Ba21Al40 (P31m): calculated and measured properties

Volume
- calculated, r²SCAN: 27.61 Å³/atom
- experiment: 27.28 Å³/atom (293 K, diffraction)